Simulation summary

| formula | space group | system | functional | remark | result | measured |
|---|---|---|---|---|---|---|
| ZrTaC2 | Pmm2 | - | GGA-PBE | - | E_f -0.19 eV/atom | - |
| anatase (TiO2) | - | +2% (001) biaxial strain | r²SCAN | - | calculated VBM–CBM gap 2.30 eV | unstrained TiO2 (anatase, I41/amd): band gap = 3.2 eV (bulk value) |
| Y2Sc3InN6 | C2/m | - | DFT-LDA | - | m_e* 0.30 mₑ | - |
| Fe3Al | Fm-3m | - | DFT-LDA | - | magnetic moment 1.44 Bohr magnetons per atom | saturation moment per atom = 1.3 μB |
| 4H-SiC | P6_3mc | -1% (0001) biaxial strain | HSE06@PBE | - | calculated direct band gap 4.383 eV | unstrained SiC (cubic, F-43m): smallest direct gap = 6.0 eV (300 K) |
| LiGaCl4 | C2/m | -3% strain applied along the [010] axis | PBE+D3(BJ) | - | maximum first-shell bond length around gallium 2.434 Å; ⟨ε_⊥⟩ 0.683 % | - |
| ZrPtS2Se2 | - | sheet, -0.75% biaxial strain in its plane | DFT-LDA | - | calculated direct band gap 0.849 eV | - |
| Mg2SnSiO6 | R3 | - | r²SCAN+rVV10 | - | m_e* 0.40 mₑ | - |
| Lu4NiP | P4/mcc | - | GGA-PBE | - | calculated k-mesh bandgap (can be wider than the actual bandgap, values under 0.1 eV given as 0) 0.00 eV | - |
| In3GaAs4 | Pmm2 | +2% biaxial strain in the (001) plane | DFT-LDA | - | calculated VBM–CBM gap 0.00 eV | unstrained In3GaAs4 (alloy, F-43m): band gap = 0.57 eV (13 K, photoluminescence) |
| diamond (C) | - | biaxially strained by +3.6% in the (001) plane, cell otherwise fixed | r²SCAN | - | calculated direct band gap 5.050 eV | unstrained C (diamond, Fd-3m): smallest direct gap = 7.4 eV (298 K) |
| HfGeO4 | P-42_1m | - | AM05 | - | m_e* 0.42 mₑ | - |
| W2Ag | Fmmm | - | PET-OMAD-S (machine-learned potential) | - | atomic volume 16.0 A^3/atom | - |
| CoSi | P2_13 | at the lattice parameters of RhSi | GGA-PBEsol | - | compression modulus 30 GPa | unstrained CoSi (P213): bulk modulus = 207 GPa |
| MoP | P-6m2 | -0.5% biaxial strain in the (0001) plane | PET-MAD-S 1.6 (machine-learned potential) | - | strain-induced change in total energy 0.760 meV/atom; mean biaxial stress (tension positive) -1.695 GPa | - |
| Pb3Si5 | Pmm2 | +1% [100] uniaxial strain, lateral dimensions fixed | r²SCAN | - | average distance from each atom to its closest neighbor 2.513 Å; shortest Si–X distance (X in the first shell) 2.412 Å; maximum first-shell bond length around silicon 2.671 Å | - |
| HfMo3N4 | P-3m1 | biaxially strained by -4.5% in the (0001) plane, cell otherwise fixed | PET-OMAD-S (machine-learned potential) | - | strain-induced change in total energy 100.0 meV/atom; mean biaxial stress (tension positive) -39.08 GPa | - |
| SnPt2S2Te3Se | - | isolated sheet, uniaxial strain of -1.2% parallel to the shortest primitive vector | vdW-DF-cx | doubtful | ionization potential (IP) 5.42 eV | - |
| Li6NiPb2 | P-62m | - | MACE-MPA-0 (machine-learned potential) | - | minimum optical phonon frequency ω_min at the Γ point (imaginary modes negative) 21.72 cm⁻¹ | - |
| Sc2GaN3 | I4/mmm | - | WC | - | hole conductivity effective mass (directional harmonic mean) 0.344 mₑ; G_H 144.7 GPa; modulus of elasticity (Hill average) 351.7 GPa; C11 417.4 GPa; C12 65.19 GPa | - |
| NiAl2 | Immm | +1.2% shear, axes [010] and [001] | WC | - | D(E) averaged from about 0.2 eV below to about 0.2 eV above E_F 0.265 states/eV per atom; mean Fermi velocity ⟨v_F⟩ 7.732 10⁵ m/s | - |
| Ta5NbN6 | Cm | - | GGA-PBE | - | atomic volume 11.6 A^3/atom | - |
| h-BN | P63/mmc | +1.5% uniaxial strain along [1-100] | GFN1-xTB (tight binding) | doubtful | hole conductivity effective mass (directional harmonic mean) 1.265 mₑ | - |
| BiSbTe3 | R3m | - | r²SCAN+D3(BJ) | doubtful: it includes the strain energy of another functional's geometry | energy relative to the R-3m ordering with 0% unlike pairs 1.030 meV/atom | - |
| NaLiNb2O6 | R3 | - | SevenNet-l3i5 (machine-learned potential) | - | atomic volume 12.5 A^3/atom | - |
| BaFCl | P4/nmm | - | GGA-PBEsol | - | length of lattice vector a 4.341 Å; c 7.158 Å; mass density 4.722 g/cc; average distance from each atom to its closest neighbor 2.803 Å; shortest F–X distance (X in the first shell) 2.622 Å; maximum first-shell bond length around fluorine 2.622 Å | a = 4.394, c = 7.225 Å (diffraction), density = 4.51 g/cm³ (tetragonal, 291 K) |
| ordered CuIn0.5Ga0.5O2 | P-3m1 | -2.4% strain applied along the [1-100] axis | MACE-MPA-0 (machine-learned potential) | - | minimum optical phonon frequency ω_min at the Γ point (imaginary modes negative) 43.56 cm⁻¹ | - |
| Ti3IrSi4 | Pm | - | MACE-MPA-0 (machine-learned potential) | - | G_H 61.50 GPa; modulus of elasticity (Hill average) 161.3 GPa; Voigt-Reuss-Hill Poisson ratio ν_VRH 0.311; longitudinal wave speed c_L in a polycrystal 5.869 km s⁻¹; polycrystalline transverse sound velocity 3.072 km s⁻¹; θ_D^el 421.7 K | - |
| WTeMo2O12 | I4mm | - | PET-OMAD-S (machine-learned potential) | - | atomic volume 14.0 A^3/atom | - |
| TaSbO5 | I4mm | - | r²SCAN | doubtful | hole conductivity effective mass (directional harmonic mean) 1.450 mₑ | - |
| Sn2TiS3Se3 | P3m1 | - | MACE-MPA-0+D3(BJ) (machine-learned potential) | - | E_f -0.71 eV/atom | - |
| Hf3SnO8 | P-4m2 | - | MACE-MPA-0 (machine-learned potential) | - | atomic volume 11.4 A^3/atom | - |